DFT results

In$_5$P$_2$As$_2$Sb (I$\bar{4}$m2) was studied in PET-OMAD-S+D3(BJ) (machine-learned potential), where its second-order elastic constant C$_{44}$ equals 33.92 GPa, its ν$_{VRH}$ equals 0.319, its Vickers hardness (empirical model) equals 3.702 GPa, its aggregate compressional wave velocity V$_P$ equals 4.088 km s⁻¹, its transverse elastic wave velocity in the polycrystal equals 2.109 km s⁻¹ and its Debye temperature (elastic) equals 233.4 K. gold was studied in AM05, where its second-order elastic constant C$_{44}$ equals 36.97 GPa. In experiments on it, the C44 is 42 GPa (cubic, single crystal, 296.5 K). Sc4AlN5 (R-3m) was studied in PET-OMAD-S (machine-learned potential), where its second-order elastic constant C$_{44}$ equals 144.8 GPa, its ν$_{VRH}$ equals 0.203, its aggregate compressional wave velocity V$_P$ equals 9.760 km s⁻¹, its transverse elastic wave velocity in the polycrystal equals 5.958 km s⁻¹ and its Debye temperature (elastic) equals 892.9 K. TaMo5N6 (P-6m2) was studied in PET-OMat-S (machine-learned potential), where its second-order elastic constant C$_{44}$ equals 119.2 GPa. Zr$_3$TiS$_4$Se$_4$ (P3m1) was studied in PET-MAD-S 1.6+D3(BJ) (machine-learned potential), where its second-order elastic constant C$_{44}$ equals 10.08 GPa. Within MACE-MPA-0 (machine-learned potential), Pb$_2$HfTiO$_6$ (P4/mmm) is found to have a second-order elastic constant C$_{44}$ of 79.89 GPa. CsCl-type InLa (Pm$\bar{3}$m) was studied in PBEsol, where its second-order elastic constant C$_{44}$ equals 41.06 GPa, its ν$_{VRH}$ equals 0.321, its aggregate compressional wave velocity V$_P$ equals 3.420 km s⁻¹, its transverse elastic wave velocity in the polycrystal equals 1.756 km s⁻¹ and its Debye temperature (elastic) equals 189.3 K. Within PET-OMat-S (machine-learned potential), ZrTaSi2 (P4/mmm) is found to have a second-order elastic constant C$_{44}$ of 25.42 GPa, a ν$_{VRH}$ of 0.326, an aggregate compressional wave velocity V$_P$ of 5.241 km s⁻¹, a transverse elastic wave velocity in the polycrystal of 2.664 km s⁻¹ and a Debye temperature (elastic) of 337.8 K. ZnPb3O4 (P4mm) was studied in MACE-MPA-0+D3(BJ) (machine-learned potential), where its second-order elastic constant C$_{44}$ equals 9.38 GPa and its ν$_{VRH}$ equals 0.302. Within PET-OMat-S (machine-learned potential), Al$_3$BP$_3$Sb (P3m1) is found to have a second-order elastic constant C$_{44}$ of 31.93 GPa, a ν$_{VRH}$ of 0.300, a Vickers hardness (empirical model) of 5.262 GPa, an aggregate compressional wave velocity V$_P$ of 6.241 km s⁻¹, a transverse elastic wave velocity in the polycrystal of 3.333 km s⁻¹ and a Debye temperature (elastic) of 406.5 K. Sn$_2$C$_5$Si (P3m1) was studied in PET-MAD-S 1.6 (machine-learned potential), where its second-order elastic constant C$_{44}$ equals 38.41 GPa and its ν$_{VRH}$ equals 0.427. Within PBEsol, In$_3$PAs$_2$ (P3m1) (remark: doubtful) is found to have a second-order elastic constant C$_{44}$ of 23.94 GPa, a ν$_{VRH}$ of 0.307, a Vickers hardness (empirical model) of 3.948 GPa, an aggregate compressional wave velocity V$_P$ of 4.196 km s⁻¹, a transverse elastic wave velocity in the polycrystal of 2.215 km s⁻¹ and a Debye temperature (elastic) of 244.9 K. Within SevenNet-l3i5 (machine-learned potential), Co$_2$Cu$_3$Al$_5$ (P4/mmm) is found to have a second-order elastic constant C$_{44}$ of 47.75 GPa. AuCu3-type LaPd$_3$ was studied in PBE, where its second-order elastic constant C$_{44}$ equals 49.97 GPa, its ν$_{VRH}$ equals 0.312, its aggregate compressional wave velocity V$_P$ equals 4.141 km s⁻¹, its transverse elastic wave velocity in the polycrystal equals 2.166 km s⁻¹ and its Debye temperature (elastic) equals 269.2 K. Within r2SCAN+D3(BJ), antifluorite Li2Te (Fm-3m) is found to have a second-order elastic constant C$_{44}$ of 23.47 GPa, a ν$_{VRH}$ of 0.210, an aggregate compressional wave velocity V$_P$ of 4.001 km s⁻¹, a transverse elastic wave velocity in the polycrystal of 2.425 km s⁻¹ and a Debye temperature (elastic) of 282.6 K. Ti3W2Al11 (P4mm) was studied in EAM (force field), where its second-order elastic constant C$_{44}$ equals 31.69 GPa and its ν$_{VRH}$ equals 0.350. gallium phosphide (P6$_3$mc) (using the InP cell parameters) was studied in GFN1-xTB (tight binding), where its second-order elastic constant C$_{44}$ equals 25.81 GPa, its ν$_{VRH}$ equals 0.133, its aggregate compressional wave velocity V$_P$ equals 4.634 km s⁻¹, its transverse elastic wave velocity in the polycrystal equals 3.016 km s⁻¹ and its Debye temperature (elastic) equals 329.4 K. When unstrained GaP (F-43m) is measured, the Poisson's ratio is 0.31 (single crystal), the longitudinal speed of sound is 6.32 km/s (298 K) and the transverse speed of sound is 3.75 km/s. When unstrained GaP (zincblende, F-43m) is measured, the Debye temperature is 450 K. Within Tersoff (force field), germanium (I4/mmm) is found to have a second-order elastic constant C$_{44}$ of 51.53 GPa, a ν$_{VRH}$ of 0.245, a Vickers hardness (empirical model) of 6.358 GPa, an aggregate compressional wave velocity V$_P$ of 4.997 km s⁻¹, a transverse elastic wave velocity in the polycrystal of 2.905 km s⁻¹ and a Debye temperature (elastic) of 331.9 K. In experiments on Ge (Fd-3m), the Poisson's ratio is 0.207 (isotropic average of measured elastic constants), the microindentation hardness is 800 kgf/mm², or 7.85 GPa (single crystal), the longitudinal speed of sound is 5400 m/s and the transverse speed of sound is 3.1 km/s (293 K). In experiments on Ge (phase not stated), the Debye temperature is 373 K (from elastic constants, T to 0 K). Within PET-OMat-S (machine-learned potential), Nb$_4$C$_3$Ge (P6$_3$/mmc) is found to have a second-order elastic constant C$_{44}$ of 161.8 GPa, a ν$_{VRH}$ of 0.256, an aggregate compressional wave velocity V$_P$ of 7.357 km s⁻¹, a transverse elastic wave velocity in the polycrystal of 4.214 km s⁻¹ and a Debye temperature (elastic) of 593.0 K. Within SevenNet-0 (machine-learned potential), Cs$_2$CaV$_4$O$_{12}$ (P4/mmm) is found to have a second-order elastic constant C$_{44}$ of 9.97 GPa, a ν$_{VRH}$ of 0.346, an aggregate compressional wave velocity V$_P$ of 4.409 km s⁻¹, a transverse elastic wave velocity in the polycrystal of 2.138 km s⁻¹ and a Debye temperature (elastic) of 270.0 K. Within PET-OMAD-S (machine-learned potential), Al$_4$HfZrC$_5$ (R3m) is found to have a second-order elastic constant C$_{44}$ of 124.9 GPa. TiTaN$_2$ (P$\bar{3}$m1) was studied in PET-OMat-S (machine-learned potential), where its second-order elastic constant C$_{44}$ equals 157.9 GPa, its ν$_{VRH}$ equals 0.275, its aggregate compressional wave velocity V$_P$ equals 6.850 km s⁻¹, its transverse elastic wave velocity in the polycrystal equals 3.819 km s⁻¹ and its Debye temperature (elastic) equals 578.5 K. Within SevenNet-l3i5+D3(BJ) (machine-learned potential), Ti2PtNiGe2 (P-4m2) is found to have a second-order elastic constant C$_{44}$ of 56.65 GPa, a ν$_{VRH}$ of 0.368, an aggregate compressional wave velocity V$_P$ of 5.239 km s⁻¹, a transverse elastic wave velocity in the polycrystal of 2.395 km s⁻¹ and a Debye temperature (elastic) of 319.6 K. tetracobalt nitride (Pm$\bar{3}$m) (using the Mn$_4$N cell parameters) was studied in PBEsol, where its second-order elastic constant C$_{44}$ equals 84.93 GPa, its highest spin moment of any atom equals 1.907 Bohr magnetons, its ν$_{VRH}$ equals 0.304, its aggregate compressional wave velocity V$_P$ equals 6.749 km s⁻¹, its transverse elastic wave velocity in the polycrystal equals 3.583 km s⁻¹ and its Debye temperature (elastic) equals 552.6 K. In the lab, Co4N (Pm-3m) shows an ordered moment of 1.43 μB (film, for Co, 300 K, XMCD). InGa$_2$As$_3$ (P3m1) was studied in GFN1-xTB (tight binding), where its second-order elastic constant C$_{44}$ equals 20.09 GPa, its ν$_{VRH}$ equals 0.325, its Vickers hardness (empirical model) equals 3.543 GPa, its aggregate compressional wave velocity V$_P$ equals 4.094 km s⁻¹, its transverse elastic wave velocity in the polycrystal equals 2.085 km s⁻¹ and its Debye temperature (elastic) equals 239.3 K. SnZrO$_3$ (R3m) was studied in SevenNet-l3i5 (machine-learned potential), where its second-order elastic constant C$_{44}$ equals 30.88 GPa, its ν$_{VRH}$ equals 0.337, its aggregate compressional wave velocity V$_P$ equals 5.400 km s⁻¹, its transverse elastic wave velocity in the polycrystal equals 2.679 km s⁻¹ and its Debye temperature (elastic) equals 360.4 K. Within PET-MAD-S 1.6 (machine-learned potential), ZrZn3 (Fm-3m) is found to have a second-order elastic constant C$_{44}$ of 24.00 GPa, a ν$_{VRH}$ of 0.373, an aggregate compressional wave velocity V$_P$ of 4.072 km s⁻¹, a transverse elastic wave velocity in the polycrystal of 1.835 km s⁻¹ and a Debye temperature (elastic) of 244.6 K. Sb$_2$Te$_2$S (R3m) was studied in MACE-MPA-0+D3(BJ) (machine-learned potential), where its second-order elastic constant C$_{44}$ equals 28.50 GPa and its ν$_{VRH}$ equals 0.321. Within LDA, Hg2SSe (R-3m) (on the lattice of Pb2SSe) is found to have a second-order elastic constant C$_{44}$ of 4.73 GPa. Cd$_2$ZnS$_3$ (I$\bar{4}$m2) was studied in Stillinger-Weber (force field), where its second-order elastic constant C$_{44}$ equals 34.31 GPa, its ν$_{VRH}$ equals 0.282, its aggregate compressional wave velocity V$_P$ equals 4.997 km s⁻¹, its transverse elastic wave velocity in the polycrystal equals 2.753 km s⁻¹ and its Debye temperature (elastic) equals 321.3 K. ZrPCl (P3m1) was studied in PET-OMat-S+D3(BJ) (machine-learned potential), where its second-order elastic constant C$_{44}$ equals 10.16 GPa and its ν$_{VRH}$ equals 0.239. Hf$_2$Si$_2$PI (P4mm) was studied in PBE, where its second-order elastic constant C$_{44}$ equals 33.90 GPa.